Crystal  Space group  Case  Method  Remark  Result  experimental value
InGaAlSb3  P3m1  -  PBE  doubtful  G_VRH 18.15 GPa; E_VRH 47.71 GPa; elastic stiffness constant C11 66.25 GPa; elastic stiffness constant C12 40.16 GPa; elastic stiffness constant C13 21.81 GPa; elastic stiffness constant C33 84.66 GPa  -
CdSn3O4  P4mm, No. 99  -  LDA  -  CBM effective mass 0.93 mₑ  -
Y2Ti2O3S3  P-4m2, No. 115  -  PBEsol  -  density 4.184 g/cc; ⟨dNN⟩ 2.205 Å; lattice parameter along the a axis 3.670 Å; c lattice constant 12.30 Å; average of the 5 shortest interatomic distances from the Ti site 2.121 Å  -
Ru3Cu2NiAl6  Cmmm  -  PBEsol  -  volume per atom 12.9 A^3/atom  -
NaBaTiBiO6  F-43m, No. 216  at 12 gigapascals  CHGNet 0.3.0 (machine-learned potential)  -  volume per atom 12.8 A^3/atom  -
Zr2CoAuIn  Cmmm, No. 65  -  MACE-MPA-0 (machine-learned potential)  -  bulk modulus 104 GPa  -
InGaSe2  I222, No. 23  (001) in-plane biaxial strain of -2%  PBE  -  strain energy 4.235 meV/atom; mean in-plane stress σ∥ (positive = tensile) -1.251 GPa  -
Ca5As3H  P63/mcm  -1% biaxial strain in the (0001) plane  PBEsol  -  CBM effective mass 0.83 mₑ  -
palladium(II) selenide  P6_3/mmc, No. 194  +2% [0001] uniaxial strain  PET-OMAD-S (machine-learned potential)  -  volume per atom 17.8 A^3/atom  unstrained PdSe (P42/mbc): volume = 19.50 Å³/atom (153 K, diffraction)
CuAu-type LiBi  -  +0.8% [100] uniaxial strain  MACE-MPA-0 (machine-learned potential)  without LO-TO splitting  highest phonon wavenumber at q = 0 (without LO–TO splitting) 237 1/cm  -
tungsten sulfoselenide  -  isolated sheet, ε = +2.25% along the shortest lattice translation, zero transverse strain  HSE06@PBE  doubtful  EA 3.44 eV  -
ZrTiNb4N6  C2, No. 5  at 6 gigapascals  r2SCAN  -  volume per atom 10.6 A^3/atom  -
zinc-blende SiGe  F-43m  -  PBE  -  calculated bandgap energy 0.60 eV  Si0.5Ge0.5 (alloy, amorphous): optical gap = 1.43 eV (film, hydrogenated a-Si,Ge:H, about 50 at.% Ge, magnetron sputtered, Tauc plot)
In2SeS  R3m, No. 160  strained +2.25% in shear between [1-100] and [0001]  SevenNet-l3i5+D3(BJ) (machine-learned potential)  -  strain energy 0.369 meV/atom; shear stress 0.187 GPa  -
rock-salt ZrN  Fm-3m  -  PBE  without LO-TO splitting  highest phonon wavenumber at q = 0 (without LO–TO splitting) 475 1/cm  -
hexagonal tantalum diboride  -  -  vdW-DF-cx  without LO-TO splitting  highest phonon wavenumber at q = 0 (without LO–TO splitting) 812 1/cm  -